formula  symmetry  case  observed  functional  remark  result
AuCrSe₂  No. 160  -  -  r2SCAN+rVV10  doubtful: the gap is so narrow that the bands may be inverted  mean electron effective mass 0.32 electron masses
MgCdSi₂P₄  No. 82  -  -  PET-OMAD-S (machine-learned potential)  -  shear modulus (Hill average) 29.06 GPa; Young's modulus (Hill average) 77.53 GPa; elastic constant C11 111.8 GPa; elastic constant C12 57.29 GPa; elastic constant C13 69.43 GPa; elastic constant C33 86.66 GPa
BiTeI  C2/m  -  BiTeI (trigonal polar layered, P3m1): band gap 0.36 eV (optical spectroscopy)  HSE06+D3(BJ)  -  calculated band gap 1.36 eV
Cd4Hg3S6Se  R3m  at 1 GPa  -  DFT (PBEsol)  without LO-TO splitting  highest zone-center phonon frequency 298 cm⁻¹
La₃CuGeSe₇  No. 173  -  band gap 2.0 eV (hexagonal, approximate value)  hybrid DFT (HSE06)  -  calculated band gap 2.22 eV
VPd₂Cu  No. 123  -  -  RPA@r2SCAN  -  formation energy -0.24 eV per atom
LuMoO₄Cl  No. 2  -1% biaxial strain parallel to (001)  -  DFT (PBEsol)  -  volume 16.4 Å³ per atom
Li2TlGaTe4  I-4  +2% uniaxial strain along [001], other dimensions held  -  DFT (r2SCAN)  -  energy relative to the unstrained cell 1.550 meV/atom; uniaxial stress, positive in tension 0.765 GPa
Sn₂PtS₃Se₃  No. 156  [0001] axis strained uniaxially by -1.2%  -  r2SCAN+D3(BJ)  -  lattice constant a 3.706 Å; lattice constant c 17.23 Å; density 6.201 g/cm³; mean distance to the nearest neighbour 2.562 Å; shortest distance from S to its first shell of neighbours 2.436 Å; longest distance from S to its first shell of neighbours 2.585 Å
Ca₂ScS₃  No. 164  -  -  DFT (PBEsol)  -  density 3.035 g/cm³; mean distance to the nearest neighbour 2.696 Å; lattice constant a 3.827 Å; lattice constant c 9.547 Å; mean distance from the Sc site to its 6 nearest neighbours 2.634 Å
CsIrTe₂  No. 164  -  -  DFT (r2SCAN)  doubtful  mean electron effective mass 0.36 electron masses
K₄HgSb₂  No. 166  -  -  DFT (PBEsol)  doubtful  hole mass (harmonic mean over directions) 1.455 m_e
SrIn₂  No. 129  -  -  r2SCAN+D3(BJ)  -  volume 30.7 Å³ per atom
hexagonal NiSb  -  -  -  BEEF-vdW  -  lowest optical phonon at the zone centre (negative if imaginary) 125.1 cm⁻¹
Ba2CoAgN  P4/mmm  -  -  DFT (r2SCAN)  -  lattice constant a 5.793 Å; lattice constant c 3.530 Å; density 6.384 g/cm³; mean distance to the nearest neighbour 2.543 Å; mean distance from N to its 2 nearest neighbours 1.765 Å
Nb2Ni3RhAl6  I4mm  -  -  DFT (PBEsol)  -  bulk modulus 170 GPa